Task: estimate the PBEsol result for tetragonal In₂AlAs₃ (I-4m2).
Answer: elastic constant C33 85.51 GPa, elastic constant C44 39.17 GPa, Poisson's ratio (Hill average) 0.288, Vickers hardness (empirical estimate) 4.525 GPa, longitudinal speed of sound in a polycrystal 4.459 km/s and transverse speed of sound in a polycrystal 2.433 km/s

Q: What does revPBE give for hexagonal CdTe?
A: The elastic constant C33 is 58.18 GPa, the elastic constant C44 is 11.16 GPa, the Poisson's ratio (Hill average) is 0.319, the longitudinal speed of sound in a polycrystal is 3.030 km/s, the transverse speed of sound in a polycrystal is 1.562 km/s and the elastic Debye temperature is 156.1 K.
In the lab, CdTe (sphalerite, F-43m) shows a Debye temperature of 163 K (0 K). In the lab, CdTe (zincblende, F-43m) shows a Poisson's ratio of 0.41, a longitudinal speed of sound of 3.35 km/s and a transverse speed of sound of 1.7 km/s (300 K).

Task: estimate the r2SCAN result for tetragonal InBP₂ (P-4m2).
Answer: elastic constant C33 210.7 GPa and elastic constant C44 73.24 GPa

Q: What does BLYP give for Sn2GeSeTe2 (P-3m1)?
A: The elastic constant C33 is 63.00 GPa, the elastic constant C44 is 35.23 GPa, the Poisson's ratio (Hill average) is 0.210, the longitudinal speed of sound in a polycrystal is 3.618 km/s, the transverse speed of sound in a polycrystal is 2.193 km/s and the elastic Debye temperature is 227.3 K.

Task: estimate the PBEsol result for tetragonal ordered Hf₀.₆Zr₀.₄N (I4/mmm).
Answer: elastic constant C33 608.8 GPa, elastic constant C44 125.6 GPa, Poisson's ratio (Hill average) 0.256, longitudinal speed of sound in a polycrystal 6.649 km/s, transverse speed of sound in a polycrystal 3.807 km/s and elastic Debye temperature 557.6 K

Task: estimate the r2SCAN+rVV10 result for WMoTe4 (P-6m2).
Answer: elastic constant C33 43.93 GPa, elastic constant C44 18.65 GPa and Poisson's ratio (Hill average) 0.191

Q: What does PBEsol give for trigonal ordered InP₀.₇₅As₀.₂₅ (P3m1)?
A: The elastic constant C33 is 123.9 GPa and the elastic constant C44 is 24.91 GPa.

Task: estimate the PBE result for BiRuO3 (R3c).
Answer: elastic constant C33 156.6 GPa, elastic constant C44 76.89 GPa, Poisson's ratio (Hill average) 0.338, longitudinal speed of sound in a polycrystal 4.848 km/s, transverse speed of sound in a polycrystal 2.400 km/s and elastic Debye temperature 345.6 K

Q: What does PBE give for tetragonal Ba₂AlTaO₆ (P4/mmm)?
A: The elastic constant C33 is 202.3 GPa, the elastic constant C44 is 119.7 GPa, the Poisson's ratio (Hill average) is 0.225, the longitudinal speed of sound in a polycrystal is 6.357 km/s, the transverse speed of sound in a polycrystal is 3.788 km/s and the elastic Debye temperature is 527.1 K.

Q: What does PBEsol give for tetragonal HfO₂?
A: The elastic constant C33 is 341.4 GPa, the elastic constant C44 is 30.20 GPa and the Poisson's ratio (Hill average) is 0.333.
In the lab, HfO2 (phase not stated) shows a Poisson's ratio of 0.2.

Q: What does PBEsol give for trigonal MgMnO₂ (P3m1) (remark: not the ground state)?
A: The elastic constant C33 is 148.2 GPa and the elastic constant C44 is 33.48 GPa.

Task: estimate the PBE result for wurtzite InP.
Answer: elastic constant C33 119.9 GPa, elastic constant C44 25.91 GPa, Poisson's ratio (Hill average) 0.278, Vickers hardness (empirical estimate) 4.685 GPa, longitudinal speed of sound in a polycrystal 4.692 km/s and transverse speed of sound in a polycrystal 2.603 km/s
Experiment gives InP (F-43m) a Poisson's ratio of 0.36, a longitudinal speed of sound of 5.13 km/s and a transverse speed of sound of 3.08 km/s. Experiment gives InP (cubic, F-43m) a Knoop hardness of 430 kgf/mm².

Task: estimate the PBEsol result for cristobalite-like BPO₄.
Answer: elastic constant C33 167.5 GPa, elastic constant C44 73.90 GPa, Poisson's ratio (Hill average) 0.136, longitudinal speed of sound in a polycrystal 7.176 km/s, transverse speed of sound in a polycrystal 4.657 km/s and elastic Debye temperature 701.4 K

Task: estimate the PBEsol result for YSc2InN4 (R-3m).
Answer: elastic constant C33 368.8 GPa, elastic constant C44 105.4 GPa, Poisson's ratio (Hill average) 0.241, longitudinal speed of sound in a polycrystal 7.718 km/s, transverse speed of sound in a polycrystal 4.510 km/s and elastic Debye temperature 645.1 K

Q: What does PBE give for rhombohedral NaYF₄ (R-3m)?
A: The elastic constant C33 is 60.87 GPa, the elastic constant C44 is 24.00 GPa, the Poisson's ratio (Hill average) is 0.258, the longitudinal speed of sound in a polycrystal is 4.912 km/s, the transverse speed of sound in a polycrystal is 2.805 km/s and the elastic Debye temperature is 382.2 K.

Task: estimate the PBEsol result for rhombohedral CsO₃Cl (R3m).
Answer: elastic constant C33 16.04 GPa, elastic constant C44 8.29 GPa, Poisson's ratio (Hill average) 0.272, longitudinal speed of sound in a polycrystal 2.665 km/s, transverse speed of sound in a polycrystal 1.492 km/s and elastic Debye temperature 183.6 K

Q: What does PBEsol give for rhombohedral HgNO₃ (R3m)?
A: The elastic constant C33 is 27.08 GPa, the elastic constant C44 is 3.41 GPa, the Poisson's ratio (Hill average) is 0.410, the longitudinal speed of sound in a polycrystal is 2.401 km/s, the transverse speed of sound in a polycrystal is 0.937 km/s and the elastic Debye temperature is 132.1 K.

Task: estimate the LDA result for rhombohedral MoSTe (R3m).
Answer: elastic constant C33 75.76 GPa, elastic constant C44 25.73 GPa and Poisson's ratio (Hill average) 0.236

Task: estimate the PBEsol result for hexagonal diamond (C).
Answer: elastic constant C33 1346 GPa, elastic constant C44 464.1 GPa, Poisson's ratio (Hill average) 0.077, Vickers hardness (empirical estimate) 80.86 GPa, longitudinal speed of sound in a polycrystal 18.13 km/s and transverse speed of sound in a polycrystal 12.28 km/s
In experiments on C (Fd-3m), the longitudinal speed of sound is 18.15 km/s (295 K, Voigt-Reuss-Hill average of measured elastic constants). In experiments on C (cubic, Fd-3m), the transverse speed of sound is 12.304 km/s (0 K). In experiments on C (diamond, Fd-3m), the Poisson's ratio is 0.07 (indenter) and the Vickers hardness is 7000 kgf/mm².

Task: estimate the PBEsol result for tetragonal BaSrHfTiO₆ (P4₂/mmc).
Answer: elastic constant C33 340.2 GPa and elastic constant C44 100.5 GPa

Q: What does PBE give for tetragonal PbSiGe₂ (P-4m2)?
A: The elastic constant C33 is 78.18 GPa and the elastic constant C44 is 36.60 GPa.

Q: What does rVV10 give for hexagonal TaWS₄ (P-6m2)?
A: The elastic constant C33 is 60.36 GPa, the elastic constant C44 is 10.09 GPa and the Poisson's ratio (Hill average) is 0.269.

Task: estimate the r2SCAN result for trigonal CdHgZnSe₃ (P3m1).
Answer: elastic constant C33 96.95 GPa, elastic constant C44 15.08 GPa, Poisson's ratio (Hill average) 0.354, longitudinal speed of sound in a polycrystal 3.493 km/s, transverse speed of sound in a polycrystal 1.660 km/s and elastic Debye temperature 185.4 K

Q: What does PBEsol give for trigonal ordered CdS₀.₅Se₀.₅ (P3m1) (fixed Hg₂SSe cell)?
A: The elastic constant C33 is 82.34 GPa, the elastic constant C44 is 14.33 GPa, the Poisson's ratio (Hill average) is 0.347, the longitudinal speed of sound in a polycrystal is 3.738 km/s, the transverse speed of sound in a polycrystal is 1.809 km/s and the elastic Debye temperature is 201.1 K.

Task: estimate the r2SCAN+rVV10 result for α-SnO (P4/nmm).
Answer: elastic constant C33 41.29 GPa, elastic constant C44 32.90 GPa and Poisson's ratio (Hill average) 0.228

Q: What does PBE give for trigonal BAlP₂ (P3m1)?
A: The elastic constant C33 is 291.3 GPa, the elastic constant C44 is 56.54 GPa, the Poisson's ratio (Hill average) is 0.218, the Vickers hardness (empirical estimate) is 10.78 GPa, the longitudinal speed of sound in a polycrystal is 8.779 km/s and the transverse speed of sound in a polycrystal is 5.273 km/s.

Q: What does PBEsol give for tetragonal GeSi₅ (I-4m2)?
A: The elastic constant C33 is 150.1 GPa and the elastic constant C44 is 72.57 GPa.

Q: What does rev-vdW-DF2 give for trigonal HfSnS₄ (P-3m1)?
A: The elastic constant C33 is 40.23 GPa, the elastic constant C44 is 11.29 GPa and the Poisson's ratio (Hill average) is 0.237.

Q: What does PBEsol give for rhombohedral KHgAs₃O₆ (R3)?
A: The elastic constant C33 is 57.39 GPa, the elastic constant C44 is 7.68 GPa, the Poisson's ratio (Hill average) is 0.372, the longitudinal speed of sound in a polycrystal is 3.008 km/s, the transverse speed of sound in a polycrystal is 1.356 km/s and the elastic Debye temperature is 169.7 K.

Task: estimate the LDA result for Hf2SnSiO8 (I-4m2).
Answer: elastic constant C33 473.1 GPa, elastic constant C44 55.68 GPa, Poisson's ratio (Hill average) 0.357, longitudinal speed of sound in a polycrystal 6.532 km/s, transverse speed of sound in a polycrystal 3.079 km/s and elastic Debye temperature 455.9 K

Task: estimate the PBEsol result for hexagonal ThHg₂ (P6₃/mmc).
Answer: elastic constant C33 105.0 GPa, elastic constant C44 47.21 GPa, Poisson's ratio (Hill average) 0.316, longitudinal speed of sound in a polycrystal 3.175 km/s, transverse speed of sound in a polycrystal 1.647 km/s and elastic Debye temperature 187.9 K

Q: What does PBE give for tetragonal Ba₂ZrTiO₆ (P4mm)?
A: The elastic constant C33 is 186.9 GPa, the elastic constant C44 is 86.26 GPa, the Poisson's ratio (Hill average) is 0.239, the longitudinal speed of sound in a polycrystal is 6.453 km/s, the transverse speed of sound in a polycrystal is 3.779 km/s and the elastic Debye temperature is 514.7 K.